Computed values

crystal & space group & system & method & remark & result & measured \\
\hline
K3RbBeSb2 & R3m & - & LDA+SOC & - & calculated lowest direct band-gap energy E$_{dir}$ 0.714 eV & - \\
Al2GaB6 & R-3m & - & r²SCAN & - & V/N 9 Å3/atom & - \\
Y2ScInN4 & Cmmm & at 8 GPa & HSE06 & - & calculated energy band gap 1.9 eV & - \\
Mg3GeO & Pm-3m & - & SOGGA & - & softest optical mode frequency at q = 0 (negative if unstable) 163.8 cm⁻¹ & - \\
TaRh2 & P21/m & - & r2SCAN+D3(BJ)-ATM & - & V/N 15 Å3/atom & - \\
Zn$_2$Si & Fm$\bar{3}$m & +2% biaxial (001) strain at constant perpendicular cell length & PBEsol & without LO-TO splitting & highest optical phonon frequency at Γ 232 cm⁻¹ & - \\
AgAu3Br3I & Cm & - & r2SCAN+SOC & - & E$_f$ -0.2 eV/atom & - \\
Al$_4$TaHf & F$\bar{4}$3m & - & r²SCAN & - & electron-phonon coupling constant λ 0.303; electronic mean free path ℓ at 300 K 9.382 nm & - \\
AuLuSTe & R$\bar{3}$m & - & r2SCAN+D3(BJ) & - & calculated energy band gap 0.3 eV & - \\
Cs2K2OI2 & I4/mmm & - & MACE-MPA-0 (machine-learned potential) & - & E$_f$ -1.5 eV/atom & - \\
Al$_6$TaCu & P4/mmm & - & HSE06 & - & mean density of states in a window of roughly ±0.2 eV centred on E$_F$ 0.409 states/eV per atom & - \\
LuY$_3$Ba$_4$O$_{10}$ & Cm & - & HSE06 & - & calculated energy band gap 4.1 eV & - \\
Ag2CuSiTe4 & I-42m & +2% uniaxial strain along [001] & HSE06 & - & calculated energy band gap 0.0 eV & - \\
tetragonal KN3 & I4/mcm & - & PBEsol & without LO-TO splitting & highest optical phonon frequency at Γ 2099 cm⁻¹ & highest zone-centre phonon 2030 cm⁻¹ (powder, IR spectroscopy) \\
Ta2Mo & P4/mmm & - & HSE06 & - & V/N 17 Å3/atom & - \\
NiTeSe & Pmn2$_1$ & - & r²SCAN & - & E$_f$ -0.2 eV/atom & - \\
ZnCuNb & P$\bar{6}$m2 & - & vdW-DF3-opt1 & - & V/N 14 Å3/atom & - \\
AgPd$_2$Sr$_2$ & Immm & - & PBEsol & - & B$_0$ 63 GPa & - \\
InSr$_5$ & R32 & - & PBEsol & without LO-TO splitting & highest optical phonon frequency at Γ 126 cm⁻¹ & - \\
ZnSrBaAs$_2$ & Cmc2$_1$ & - & PBEsol & - & conduction-band effective mass 0.12 m0 & - \\
orthorhombic zinc silicon nitride & - & - & HISS & - & calculated lowest direct band-gap energy E$_{dir}$ 6.096 eV & - \\
PdNaCsO$_2$ & C2/m & - & PBEsol & - & ⟨d⟩ from the Na site to its 4 NNs 2.288 Å & - \\
HgK$_2$SiS$_3$Se & Cm & - & RS-DDH & - & calculated lowest direct band-gap energy E$_{dir}$ 2.892 eV & - \\
AuAgPt$_2$ & P2/m & - & HISS & - & mean density of states in a window of roughly ±0.2 eV centred on E$_F$ 0.317 states/eV per atom; ⟨v$_F$⟩ 9.359 10⁵ m/s & - \\
BiSc$_4$As$_2$Te & Cmmm & - & MS1 & - & E$_f$ -1.1 eV/atom & - \\
TaAsSe & Pbcm & - & PBEsol & - & mean density of states in a window of roughly ±0.4 eV centred on E$_F$ 0.516 states/eV per atom; Voigt–Reuss–Hill shear modulus 56.23 GPa; E$_{VRH}$ 147.3 GPa; VRH Poisson's ratio 0.310; polycrystalline longitudinal sound velocity 4.555 km/s; polycrystalline transverse sound velocity 2.389 km/s & - \\
NaSbS & P2$_1$/m & - & TASK & doubtful & direction-averaged hole mass m$_h$ (harmonic mean) 0.181 m0 & - \\
Pt$_5$Rh & C2/m & - & optB88-vdW & - & E$_f$ 0.0 eV/atom & - \\
In$_2$Rh & Fm$\bar{3}$m & - & HSE12s & - & calculated energy band gap 0.0 eV & - \\
Cd$_3$ZnLa$_6$ & Amm2 & - & PBEsol & - & V/N 29 Å3/atom & - \\
TiNiSi4 & R-3m & - & r²SCAN & - & lattice constant a 3.657 Å; cell parameter along the c axis 22.70 Å; ρ 4.147 g/cm^3; average nearest-neighbour interatomic distance 2.354 Å; shortest Si–X distance (X in the first shell) 2.273 Å; distance from silicon to the furthest atom in its first coordination sphere 2.965 Å & - \\
Cu$_2$AuZn$_5$ & I4/mmm & - & r²SCAN & - & calculated energy band gap 0.0 eV & - \\